Simulation summary

1. ilmenite NaBiO3 (R-3): SevenNet-l3i5 (machine-learned potential) mean atomic volume 15.2 Å3/atom; vs experiment: volume = 14.30 Å³/atom (diffraction)
2. ordered Hf₁.₅Zr₀.₅WN₃ (R3): DFT (PBEsol) mean atomic volume 11.1 Å3/atom
3. zircon-type YAsO4 (I41/amd): DFT (r2SCAN) mean atomic volume 13.2 Å3/atom; vs experiment: volume = 12.40 Å³/atom (diffraction)
4. LiAgCl₂ (R-3m): MACE-MPA-0 (machine-learned potential) mean atomic volume 19.7 Å3/atom
5. Mo2S3Se (C2/m): PET-OMAD-S+D3(BJ) (machine-learned potential) mean atomic volume 16.9 Å3/atom
6. CrNbGe (P-62m): DFT (PBEsol) mean atomic volume 14.3 Å3/atom
7. In₄Au₃AgN₄I₄ (C2): PBE+D3(BJ) mean atomic volume 24.5 Å3/atom
8. Sn₂GeC₃Si₄ (Cm): DFT (PBEsol) mean atomic volume 16.1 Å3/atom
9. In4GaNAs4 (Imm2): DFT-LDA mean atomic volume 23.7 Å3/atom
10. Ti₃Se₄ (P6₃/m): DFT (PBE) mean atomic volume 21.7 Å3/atom
11. SnAl₂PbO₆ (R3): DFT-LDA mean atomic volume 10.6 Å3/atom
12. Pt3Au (C2/c): MACE-MPA-0 (machine-learned potential) mean atomic volume 16.2 Å3/atom